Simulation summary

Formula  Space group  Case  Method  Remark  Highest-frequency Γ mode without LO–TO splitting [cm-1]  expt.
ordered Sr$_{0.25}$Ca$_{0.75}$S  Cmmm  -  DFT-PBEsol  without LO-TO splitting  270  -
RuO$_4$  I$\bar{4}$2m  under an applied pressure of 6 GPa  optB88-vdW  without LO-TO splitting  943  -
Zr$_2$TiZn  P4/mmm  -  PET-MAD-S 1.6 (machine-learned potential)  doubtful: it relaxed to a cell whose proportions differ from the given one's by over 8%; without LO-TO splitting  198  -
AgSbSe  Pmn21  -  DFT-PBEsol  without LO-TO splitting  197  -
In$_2$BiSbS$_2$  Cm  -2% [010] uniaxial strain  rVV10  without LO-TO splitting  251  -
hexagonal GaTe  -  +2.4% strain along the [1$\bar{1}$00] axis, no transverse cell relaxation  rVV10  without LO-TO splitting  260  GaTe (P63/mmc): highest zone-centre phonon = 287 cm⁻¹ (by Raman spectroscopy, on a film)
HfV$_4$W  F$\bar{4}$3m  -  PET-OMat-S (machine-learned potential)  without LO-TO splitting  340  -
MgAu$_2$Al  P4/mmm  -  DFT-HSE06  without LO-TO splitting  263  -
WRh$_2$Cu  Pmmm  -  DFT-HSE06  without LO-TO splitting  237  -
AlB2-type ZrB$_2$  -  under +6.75% shear between [11$\bar{2}$0] and [1$\bar{1}$00]  DFT-HSE06  without LO-TO splitting  892  -
PtFe$_2$Ni  R$\bar{3}$m  -  DFT-r2SCAN  without LO-TO splitting  262  -
Ti$_2$N  R$\bar{3}$m  with the lattice vectors of Mo$_2$N  DFT-r2SCAN  without LO-TO splitting  644  -
Ag$_2$CdGeS$_4$  I$\bar{4}$  ε$_{biax}$ = +0.75% in the (001) plane  DFT-PBEsol  without LO-TO splitting  356  -
Ba$_2$Bi$_2$O$_2$S$_3$  C2/m  -  DFT-PBEsol  without LO-TO splitting  542  -
InBi  P4/nmm  -  optB88-vdW  without LO-TO splitting  111  -
CrTe$_2$  Pa$\bar{3}$  -  DFT-r2SCAN  without LO-TO splitting  208  -
Na$_2$CsNbO$_4$  I$\bar{4}$2m  ε$_{biax}$ = -2% in the (001) plane  PET-OMAD-S (machine-learned potential)  without LO-TO splitting  792  -
HfZr$_3$Ti$_2$N$_6$  P$\bar{3}$m1  -  DFT-PBEsol  without LO-TO splitting  558  -
BI$_3$  P6$_3$/m  -  DFT (LDA)  without LO-TO splitting  697  -
PdPtNi$_2$GeSi  P4mm  -  DFT-r2SCAN  without LO-TO splitting  414  -
Mo$_3$GeSi$_2$  P4/mmm  -  PET-MAD-S 1.6 (machine-learned potential)  without LO-TO splitting  303  -
pyrite-type SiN$_2$  -  -1% [111] uniaxial strain  DFT-r2SCAN  without LO-TO splitting  1037  -
Sn2SiGeO8  I-4m2  -  DFT-r2SCAN  without LO-TO splitting  970  -
TaWSe2Te2  P-6m2  -  rVV10  without LO-TO splitting  265  -